compound; symmetry; case; experiment; method; remark; result
orthorhombic SrCuO2; -; -3% equibiaxial strain in (010), other strain components zero; -; PBEsol+DMFT; -; "largest long-lived d-shell local moment in the paramagnetic state 0.785 μB; maximum equal-time d-shell moment 0.918 μB"
Cs2 Se4 Tl1 V1; I-42m, #121; -; -; r²SCAN; -; static ε_r 11.5
Cu1 Ga3 In2 O6; C2/m, #12; -; -; r²SCAN; -; theoretical bandgap energy 0.00 eV
NaRhTe2; R-3m; -; -; LDA; -; compression modulus 48 GPa
Hf1 O3 Sn1; R3m, #160; -; -; PBEsol; -; compression modulus 129 GPa
Y3SiC; Pm-3m; -; -; AM05; -; density of states within about 0.2 eV of the Fermi energy 0.410 states/eV per atom
B1 Ca3 N3; P4/mmm, #123; -; -; rev-vdW-DF2; doubtful: it includes the strain energy of another functional's geometry; E_f -1.24 eV/atom
KCdClBr2; P21/m; on the lattice of RbCdClBr2; -; r²SCAN+D3(BJ)-ATM; without LO-TO splitting; highest optical phonon frequency at Γ 242 cm-1
gallium(III) oxide; C2/m, #12; -; Ga2O3 (beta (monoclinic), C2/m): highest zone-centre phonon 766.2 cm⁻¹ (single crystal, Raman spectroscopy); r²SCAN; without LO-TO splitting; highest optical phonon frequency at Γ 742 cm-1
yttrium niobate; P2/c, #13; -; -; HSEsol+SOC; -; effective mass of electrons 1.69 m_0
Au1 Hf1 Nb1 Ti1; P4mm, #99; -; -; r²SCAN; -; lowest optical phonon frequency at Γ (imaginary shown as negative) 99.46 cm-1
rock-salt lanthanum monoxide; Fm-3m, #225; +3% (001) biaxial strain; -; LAK; -; V/N 18.5 A^3/atom
Bi2 Cu1 O6 Ru1; R3, #146; at a pressure of 6 GPa; -; r²SCAN; "not the ground state; doubtful"; lowest optical phonon frequency at Γ (imaginary shown as negative) 96.27 cm-1
Cd1 Cu2 S1 Si1 Te3; Cm, #8; -; -; PBEsol; -; V/N 24.9 A^3/atom
Mo1 Nb2 Ni3 Ti6; Cmmm, #65; -; -; LDA; doubtful: it includes the strain energy of another functional's geometry; E_f -0.20 eV/atom
Mo1 S4 V1; Pm, #6; -; -; HSE06+D3(BJ); -; density of states within about 0.2 eV of the Fermi energy 0.304 states/eV per atom
N2 Sc1 Y1; P3m1, #156; -; -; PET-OMat-S (machine-learned potential); -; lowest optical phonon frequency at Γ (imaginary shown as negative) 81.75 cm-1
H1 Li1 Pr2 Se3; Immm, #71; -; -; v2-sregTM; -; "density of states within about 0.2 eV of the Fermi energy 0.634 states/eV per atom; spin polarization near E_F 95.43 %; largest atomic spin magnetic moment 1.958 μB"
ordered Hg0.25Zn0.75Te; P3m1, #156; -; -; PET-OMAD-S (machine-learned potential); -; "elastic stiffness constant C44 16.06 GPa; ν_H 0.321; v_L (polycrystal) 3.328 km s⁻¹; transverse sound velocity v_t of the polycrystalline aggregate 1.709 km s⁻¹; elastic-constant Debye temperature T_D 184.2 K"
BaLaPt2Zn2; P-3m1; -; -; r²SCAN; -; compression modulus 68 GPa
Ag1 K1 O3 S1 Zn3; Cm, #8; -; -; r²SCAN; -; E_f -1.16 eV/atom
Al2 As2 B1 Sb1; Pm, #6; -; -; MACE-MPA-0 (machine-learned potential); without LO-TO splitting; highest optical phonon frequency at Γ 427 cm-1
chromium mononitride; P-6m2, #187; in the MoN lattice; unstrained CrN (phase not stated): ordered moment 2.36 μB (for Cr, 4.2 K, low-temperature distorted phase, neutron diffraction); r²SCAN; -; "density of states within about 0.2 eV of the Fermi energy 1.544 states/eV per atom; average Fermi velocity 1.761 10⁵ m/s; spin polarization near E_F 32.40 %; largest atomic spin magnetic moment 1.878 μB"
Mg1 O5 Sn2; Cmcm, #63; -; -; rSCAN; doubtful: it includes the strain energy of another functional's geometry; E_f -2.15 eV/atom